Formation energy: calculated and measured

### CrI3 (R-3)
| source | value | notes |
|---|---|---|
| measured | -205 kJ/mol, or -0.531 eV/atom | formation enthalpy, trigonal |
| r2SCAN+U+rVV10 | -0.567 eV/atom | calculated |
| r2SCAN+rVV10 | -0.645 eV/atom | calculated |

### B1 CeSb
| source | value | notes |
|---|---|---|
| measured | -252 kJ/mol, or -1.306 eV/atom | formation enthalpy, calorimetry |
| DFT (PBEsol) | -0.973 eV/atom | calculated |
| MACE-MPA-0 (machine-learned potential) | -1.042 eV/atom | calculated |
| DFT (r2SCAN) | -1.414 eV/atom | calculated |

### α-Zn3P2
| source | value | notes |
|---|---|---|
| measured | -38 kcal/mol, or -0.33 eV/atom | formation enthalpy, 298 K |
| measured | -159 kJ/mol, or -0.3296 eV/atom | formation enthalpy, tetragonal, 298 K |
| measured | -159.1 kJ/mol, or -0.32969 eV/atom | formation enthalpy, 298 K |
| measured | -173 kJ/mol, or -0.359 eV per atom | formation enthalpy, give or take 0.022, from black phosphorus, at 298 K, from electromotive forces of galvanic cells |
| DFT (PBEsol) | -0.166 eV/atom | calculated |
| DFT (PBE) | -0.208 eV/atom | calculated |
| hybrid DFT (HSE06) | -0.281 eV/atom | calculated |

### lanarkite (Pb2O(SO4))
| source | value | notes |
|---|---|---|
| measured | -1182 kJ/mol, or -1.5313 eV/atom | formation enthalpy, 298 K |
| measured | -280 kcal/mol, or -1.518 eV/atom | formation enthalpy, lanarkite |
| measured | -1182 kJ/mol, or -1.531 eV/atom | formation enthalpy, lanarkite, 298 K |
| DFT (PBE) | -1.393 eV/atom | calculated |
| DFT (r2SCAN) | -1.526 eV/atom | calculated |
| hybrid DFT (HSE06) | -1.406 eV/atom | calculated |

### PtS2 (P-3m1)
| source | value | notes |
|---|---|---|
| measured | -108.8 kJ/mol, or -0.3759 eV/atom | formation enthalpy |
| measured | -26 kcal/mol, or -0.376 eV/atom | formation enthalpy, 298 K |
| measured | -26.64 kcal/mol, or -0.3851 eV/atom | formation enthalpy, 298 K |
| measured | -109 kJ/mol, or -0.377 eV/atom | formation enthalpy, trigonal |
| HSE06+D3 | -0.425 eV/atom | calculated |
| SevenNet-0+D3(BJ) (machine-learned potential) | -0.461 eV/atom | calculated |
| DFT-LDA | -0.555 eV/atom | calculated |

### C-type Gd2O3
| source | value | notes |
|---|---|---|
| measured | -1819.6 kJ/mol, or -3.7718 eV/atom | formation enthalpy, 298.15 K |
| measured | -1820 kJ/mol, or -3.78 eV/atom | formation enthalpy |
| measured | -1817.1 kJ/mol, or -3.7666 eV/atom | formation enthalpy, 298 K |
| measured | -434 kcal/mol, or -3.764 eV/atom | formation enthalpy, 298 K |
| DFT (PBE) | -3.462 eV/atom | calculated |
| DFT (PBEsol) | -3.543 eV/atom | calculated |
| hybrid DFT (HSE06) | -3.556 eV/atom | calculated |

### hexagonal Gd2O2S (P-3m1)
| source | value | notes |
|---|---|---|
| measured | -1744 kJ/mol, or -3.615 eV/atom | formation enthalpy, powder, average of compiled experimental values |
| hybrid DFT (HSE06) | -3.275 eV/atom | calculated |
| DFT (PBEsol) | -3.234 eV/atom | calculated |
| DFT (PBE) | -3.138 eV/atom | calculated |

### chalcopyrite AgInTe2
| source | value | notes |
|---|---|---|
| measured | -123 kJ/mol, or -0.3187 eV/atom | formation enthalpy |
| measured | -115.1 kJ/mol, or -0.2982 eV/atom | formation enthalpy, powder, 298 K, solid-state EMF at 420-489 K |
| measured | -115 kJ/mol, or -0.298 eV per atom | formation enthalpy, at 298 K, by electromotive force measurements |
| DFT (PBEsol) | -0.222 eV/atom | calculated |
| DFT (r2SCAN) | -0.375 eV/atom | calculated |
| PBE0 | -0.433 eV/atom | calculated |